First-principles data

Hg₃Se₂Te (Pmm2, No. 25), V_{Se}⁰ center (site 2 of 3), 24-atom cell / hybrid DFT (HSE06) / computed maximum gap around the Fermi energy: 0.298 eV / computed electronic gap between occupied and empty levels: 0.298 eV
Hf₃ZrS₇Se (P3m1, No. 156) / DD-RSH-CAM / computed maximum gap around the Fermi energy: 1.476 eV / computed electronic gap between occupied and empty levels: 1.476 eV
chalcopyrite MgSiP2 (I-42d), Sn substituting for Mg, 1 in 10 / hybrid DFT (HSE06) / computed maximum gap around the Fermi energy: 1.384 eV / computed electronic gap between occupied and empty levels: 0.085 eV [expt.: undoped MgSiP2 (chalcopyrite, I-42d): band gap 2.34 eV (UV-vis-NIR transmittance)]
Mg₃Cd₂ZnS₆ (P3m1, No. 156) / DD-r²SCANH / computed maximum gap around the Fermi energy: 3.616 eV / computed electronic gap between occupied and empty levels: 3.616 eV
MgZn₅O₆ (C2/m, No. 12), Mg_{Zn}⁰ center (site 3 of 3), 36-atom cell / HSEsol / computed maximum gap around the Fermi energy: 3.180 eV / computed electronic gap between occupied and empty levels: 3.180 eV
MgP₂H₁₀O₁₀ (P1̄, No. 2), Ge_{P} center, 1 in 4 / DD-PBE0 / computed maximum gap around the Fermi energy: 4.607 eV / computed electronic gap between occupied and empty levels: 4.059 eV / M_tot per cell: 1 μ_B / largest local magnetic moment (spin contribution): 0.107 μ_B
pyroxene-type BiGaO₃, As_{Ga} center, 25% As / PBEsol0 / computed maximum gap around the Fermi energy: 4.400 eV / computed electronic gap between occupied and empty levels: 4.400 eV
CaAl2O4 (P21/m), H substituting for O (site 3 of 4), 12.5% H / HLE17 / computed maximum gap around the Fermi energy: 5.024 eV
2H-CuAlO₂ / AM05+U / computed maximum gap around the Fermi energy: 2.461 eV / computed electronic gap between occupied and empty levels: 2.461 eV
KCaAs (P4/nmm), neutral K vacancy, 24-atom cell / DD-r²SCANH / computed maximum gap around the Fermi energy: 1.592 eV / computed electronic gap between occupied and empty levels: 0.810 eV / M_tot per cell: 1 μ_B / largest local magnetic moment (spin contribution): 0.304 μ_B
ThSnI₆ (P3̄1c, No. 163) / hybrid DFT (HSE06) / computed maximum gap around the Fermi energy: 2.468 eV / computed electronic gap between occupied and empty levels: 2.468 eV
β-GaSe (P6₃/mmc, No. 194), Be_{Ga} center, 25% Be / r²SCAN+D3(BJ) / computed maximum gap around the Fermi energy: 0.729 eV / computed electronic gap between occupied and empty levels: 0.000 eV [expt.: undoped GaSe (P63/mmc): band gap 2.0 eV]